Calculated properties

Crystal  Symmetry  System  Theory  Remark  Result  lab value
trigonal TiS2 (titanium disulphide)  P-3m1, no. 164  +1.2% biaxial strain in the (0001) plane  PBE+D3(BJ)  without LO-TO splitting  highest Γ-point phonon frequency 372 cm⁻¹  -
orthorhombic TaW2  Fmmm, no. 69  -1.2% biaxial strain in the (001) plane  EAM (force field)  without LO-TO splitting  highest Γ-point phonon frequency 200 cm⁻¹  -
trigonal ordered Ga0.5Al0.5P  P3m1, no. 156  at 6 GPa  GFN1-xTB (tight binding)  -  cell volume per atom 20.4 Å^3/atom  -
rhombohedral ordered Sc0.5In0.5N  R-3m, no. 166  +3% uniaxial strain along [0001]  PET-MAD-S 1.6 (machine-learned potential)  -  energy difference ΔE with respect to the unstrained lattice 11.44 meV per atom; tension-positive uniaxial stress 10.28 GPa  -
ferroelectric sodium nitrite  -  +0.8% uniaxial strain along [010]  DFT-PBEsol  -  maximum distance from N to its first-shell neighbors 1.263 Å; average transverse strain -0.279 %  -
BaZrIn3Sn3  P4mm  -  DFT-PBE  -  theoretical band gap 0.00 eV  -
monoclinic In4TeSeS2  Pm, no. 6  -  MACE-MPA-0 (machine-learned potential)  doubtful: it relaxed to a cell whose proportions differ from the given one's by over 8%  cell volume per atom 28.8 Å^3/atom  -
trigonal ordered Si0.5Ge0.5  P3m1, no. 156  -1% uniaxial strain along [1-100]  Tersoff (force field)  -  min. optical phonon freq. at Γ (imag. as negative) 81.47 cm⁻¹  -
PbO2 (plumbic oxide)  -  two-dimensional structure  PW91  -  theoretical lowest direct bandgap 1.673 eV  -
V2MoReS8  -  two-dimensional structure, +4.5% uniaxial strain in its plane, at right angles to a shortest lattice vector, other dimensions held  DFT-PBE  -  E_vac − EF 5.81 eV  -
rhombohedral Bi3SbTe6  R3m, no. 160  -0.5% biaxial strain in the (001) plane  PBE+D3(BJ)  -  theoretical lowest direct bandgap 0.195 eV  -
orthorhombic ordered Zr0.5Ti0.5Si2  F222, no. 22  -  PET-OMat-S (machine-learned potential)  -  cell volume per atom 15.5 Å^3/atom  -
zinc-blende GaN  F-43m  -  DFT-r2SCAN  without LO-TO splitting  highest Γ-point phonon frequency 551 cm⁻¹  highest zone-centre phonon 552 cm⁻¹
monoclinic Li4HfCO6  C2, no. 5  -  DFT-r2SCAN  -  formation energy from the elements -2.36 eV per atom  -
CdHgS2  P3m1  +1.6% biaxial strain in the (10-10) plane  DFT-PBEsol  without LO-TO splitting  highest Γ-point phonon frequency 284 cm⁻¹  -
ZrS3  P21/m  -2% biaxial strain in the (001) plane  rVV10  -  min. optical phonon freq. at Γ (imag. as negative) 74.76 cm⁻¹  -
orthorhombic Mn3CoNi4  Cmmm, no. 65  -  DFT-PBE  -  maximum site-projected spin moment 3.414 μB  -
trigonal Hf2VCN2  P3m1, no. 156  on the lattice of Ti2VCN2  DFT-PBE  -  average nearest-neighbor distance 2.087 Å; avg. NN distance at the Hf site (6 neighbors) 2.152 Å  -
Janus SnSSe  -  -  PET-OMat-S+D3(BJ) (machine-learned potential)  -  shear modulus (VRH average) 19.99 GPa; modulus of elasticity (Hill average) 50.52 GPa; C11 112.1 GPa; C12 31.27 GPa; C13 15.62 GPa; C33 32.98 GPa  -
rock-salt tin antimonide  Fm-3m, no. 225  -  DFT-PBEsol  -  DOS within ~0.2 eV of EF 0.443 states/eV per atom; average vF 13.60 10⁵ m/s  -
HfSnS4  Imma  -1.5% biaxial strain in the (010) plane  PBE0@PBE  -  theoretical lowest direct bandgap 1.519 eV  -
tetragonal ScTaPd6  P4/mmm, no. 123  -1.5% uniaxial strain along [110]  DFT-PBEsol  -  energy difference ΔE with respect to the unstrained lattice 3.001 meV per atom; tension-positive uniaxial stress -4.399 GPa  -
trigonal Eu2TiNi3  P-3, no. 147  -  PBE+U  -  lattice parameter along the a axis 7.401 Å; c lattice constant 7.837 Å  -
orthorhombic ordered Hf0.5Zr0.5N  Pmma, no. 51  -3.6% biaxial strain in the (010) plane  PET-MAD-S 1.6 (machine-learned potential)  -  cell volume per atom 11.1 Å^3/atom  -